DFT results

As measured, KAlH4 (I41/a) has a volume of 15.62 Å³/atom (diffraction). With HSE06, we obtain for KAlH4 (F-43m) a volume of 17.8 Å3/atom.
With r²SCAN, we obtain for AsGdLuS (R3m) a volume of 22.4 Å3/atom.
Calculations on K2Ba4Nb2O9(O2) (P1) with r²SCAN yield a volume of 17.3 Å3/atom.
With r²SCAN, we obtain for Sb2Ti5Zn (I4/mcm) a volume of 17.6 Å3/atom.
With r²SCAN, we obtain for Mn5O6 (C2/m) a volume of 11.2 Å3/atom.
With PBE, we obtain for Ga3Rb (I-4m2) a volume of 26.0 Å3/atom.
When BaO2 (I4/mmm) is measured, the volume is 16.52 Å³/atom (diffraction). With r²SCAN, we obtain for tetragonal BaO2 (I4/mmm) (no spin) a volume of 16.6 Å3/atom.
Calculations on CsPbTl (Cm) (no spin) with r²SCAN yield a volume of 45.6 Å3/atom.
With r²SCAN, we obtain for Ca9Mn7O48Tc16 (R3) a volume of 11.4 Å3/atom.
With r2SCAN+rVV10, we obtain for I3RaSr (Cmc21) a volume of 43.5 Å3/atom.
Calculations on Ba2Fe2O5 (Cmcm) with r2SCAN+U yield a volume of 15.4 Å3/atom.
Calculations on CrH2 (chromium dihydride) (Pnnm) with r²SCAN yield a volume of 7.5 Å3/atom.
Measurements on NbSe2 (P-6m2) find a volume of 22.24 Å³/atom (diffraction). Calculations on NbSe2 (niobium diselenide) (P-3m1) with r2SCAN+D4 yield a volume of 22.6 Å3/atom.
With r²SCAN, we obtain for ClO2Pa (P21/c) a volume of 18.5 Å3/atom.
Calculations on (C2H6SBr)2(TeBr6) (P-1) with r2SCAN+D4 yield a volume of 18.8 Å3/atom.
With PBE, we obtain for AuCaGeLi (F-43m) a volume of 19.1 Å3/atom.
Calculations on WOCl3 (P42/mnm) with r2SCAN+rVV10 yield a volume of 21.6 Å3/atom.
With PBE, we obtain for Pt2RbS3 (R-3m) a volume of 25.4 Å3/atom.
Calculations on Cl6K2MnPd (I4/m) with r2SCAN+U yield a volume of 25.4 Å3/atom.
Calculations on Rb6Ag2OS (Fm-3m) with HSE06 yield a volume of 42.8 Å3/atom.
As measured, AuInSm (P-62m) has a volume of 23.16 Å³/atom (diffraction). With r²SCAN, we obtain for AuInSm (P-62m) a volume of 23.7 Å3/atom.
Measurements on Cs2MoO4 (Pnma) find a volume of 23.15 Å³/atom (diffraction). With HSE06, we obtain for alpha-Cs2MoO4 (Pnma) a volume of 24.1 Å3/atom.
Calculations on Co9H2Ni (P4/m) with r²SCAN yield a volume of 9.3 Å3/atom.
With r²SCAN, we obtain for Sr4Co2Fe2O11 (Pmm2) a volume of 12.0 Å3/atom.